First-principles data

| Compound | Symmetry | Functional | Volume [A^3/atom] | experiment |
|---|---|---|---|---|
| FeTi | Pm3̄m, No. 221 | r²SCAN | 12.7 | volume = 13.18 Å³/atom (diffraction) |
| YZnPO | R-3m | r²SCAN | 16.6 | - |
| Ba3Fe2O5F2 | I4/mmm | r²SCAN | 15.4 | - |
| wurtzite MnO | P63mc | PBE+U | 13.9 | volume = 13.26 Å³/atom (diffraction) |
| scacchite (MnCl2) | R-3m | r2SCAN+U+rVV10 | 22.9 | - |
| AsMnOY | P4/nmm, No. 129 | r2SCAN+rVV10 | 21.9 | - |
| LaCo8Br | P-3 | r²SCAN | 16.4 | - |
| tetragonal CuO₂Sr | - | r²SCAN | 13.2 | - |
| FMoN₃OSr₃ | R3m, No. 160 | r²SCAN | 16.1 | - |
| Be4Co3S7 | C2 | r²SCAN | 16.0 | - |
| F₃Fe | P3̄1c, No. 163 | r2SCAN+U | 12.0 | F3Fe (R-3c): volume = 12.98 Å³/atom (diffraction) |
| half-Heusler AsMnNi | - | r²SCAN | 14.7 | - |
| B1 FLi | - | r²SCAN | 7.9 | volume = 8.17 Å³/atom (diffraction) |
| CaF₄Sr | I4₁/amd, No. 141 | r²SCAN | 14.8 | - |
| LiMn₂Si₂Y | P4mm, No. 99 | r²SCAN | 18.3 | - |
| FeMnO₂ | Cc, No. 9 | r²SCAN | 12.0 | - |
| Ba₈H₂OSb₄ | I4/mmm, No. 139 | r2SCAN+rVV10 | 33.8 | - |
| CrMoO₃ | R3̄, No. 148 | r2SCAN+U | 10.8 | - |
| CeNiP | P6₃/mmc, No. 194 | r²SCAN | 18.0 | - |
| Fe₆MnN₂Pt | I4/mmm, No. 139 | r²SCAN | 11.3 | - |
| BCoFe | P4/mbm, No. 127 | r²SCAN | 8.9 | - |
| alpha-AsMn | P6₃/mmc, No. 194 | r²SCAN | 17.4 | AsMn (Pnma): volume = 16.73 Å³/atom (diffraction) |
| BaFe₂P₂ | I4/mmm, No. 139 | r²SCAN | 19.3 | volume = 18.35 Å³/atom (diffraction) |
| CsF₄Fe | P4/mmm, No. 123 | r2SCAN+U | 17.0 | - |
| CoCsF₃ | R3̄m, No. 166 | r²SCAN | 16.5 | volume = 16.69 Å³/atom (diffraction) |
| B₂Fe₂Y | I4/mmm, No. 139 | r²SCAN | 11.9 | - |
| BaLaMgO2(BO3) | P4bm | r²SCAN | 13.1 | - |
| Cr3Fe2Sn3 | P63/mmc | GGA-PBE | 16.6 | - |
| BrCLu₂ | P6₃/mmc, No. 194 | r²SCAN | 19.1 | - |
| Ni2In-type MnCoSi | P63/mmc | r²SCAN | 11.6 | MnCoSi (Pnma): volume = 12.34 Å³/atom (diffraction) |
| L21 Co₂MnSb | - | r²SCAN | 13.3 | - |
| Co₂NiSe₅Zn₂ | C222₁, No. 20 | r²SCAN | 21.5 | - |